lead tin titanium oxide Pb$_{2}$SnTiO$_{6}$ (space group R3m), +1.6% strain applied along the [0001] axis | DFT-PBE | hole effective mass m$_{h}$* harmonically averaged over directions 0.961 m_e | strain energy 1.664 meV/atom | uniaxial stress σ (positive in tension) 2.651 GPa
ordered Co$_{2}$Sb$_{0.75}$As$_{0.25}$ (space group P4mm), ferromagnetic | DFT-PBEsol (remark: doubtful) | ΔE$_{f}$ 0.07 eV atom⁻¹
ordered GaP$_{0.6}$As$_{0.4}$ (space group R3m) | PET-OMat-S (machine-learned potential) | shear modulus (VRH average) 44.18 GPa | Hill Young's modulus E$_{H}$ 108.9 GPa | single-crystal elastic constant C11 133.3 GPa | single-crystal elastic constant C12 38.94 GPa | single-crystal elastic constant C13 30.13 GPa | single-crystal elastic constant C33 144.9 GPa
tin platinum selenide Sn$_{2}$PtSe$_{6}$ (space group P$\bar{3}$m1), +2.4% strain applied along the [11$\bar{2}$0] axis | PET-MAD-S 1.6+D3(BJ) (machine-learned potential) | strain energy 4.245 meV/atom | uniaxial stress σ (positive in tension) 2.295 GPa
Sb$_{2}$Te$_{3}$, two-dimensional structure | DFT (LDA) | valence band maximum below the vacuum level 4.99 eV
Zn$_{3}$PSb (space group Pmm2) | PBE+D3 (remark: doubtful: it includes the strain energy of another functional's geometry) | ΔE$_{f}$ -0.01 eV atom⁻¹
ordered In$_{0.5}$Ga$_{0.5}$P (space group P3m1), ε$_{biax}$ = -1.6% in the (0001) plane | GW (G₀W₀@PBE) | computed electronic band gap 1.42 eV; vs expt.: unstrained In0.5Ga0.5P (alloy, F-43m): band gap 1.98 eV
rutile-type NiF$_{2}$, ε$_{biax}$ = -1.6% in the (001) plane | MACE-MPA-0 (machine-learned potential) | atomic volume 11.1 Å^3/atom; vs expt.: unstrained NiF2 (P42/mnm): volume 11.11 Å³/atom (diffraction)
GeSiO4 (space group I-4) | MACE-MPA-0 (machine-learned potential) | ΔE$_{f}$ -2.38 eV atom⁻¹
barium calcium iron hydride BaCaFeH$_{6}$ (space group F$\bar{4}$3m) | DFT (r2SCAN) | ΔE$_{f}$ -0.51 eV atom⁻¹
titanium tungsten nitride TiWN$_{2}$ (space group P4/mmm) | AM05 | density of states within about 0.2 eV of the Fermi energy 0.502 states/eV per atom | ⟨v$_{F}$⟩ 6.506 10⁵ m/s
tin bismuth niobium oxide Sn$_{2}$BiNbO$_{6}$ (space group Amm2) | DFT (r2SCAN) | atomic volume 16.6 Å^3/atom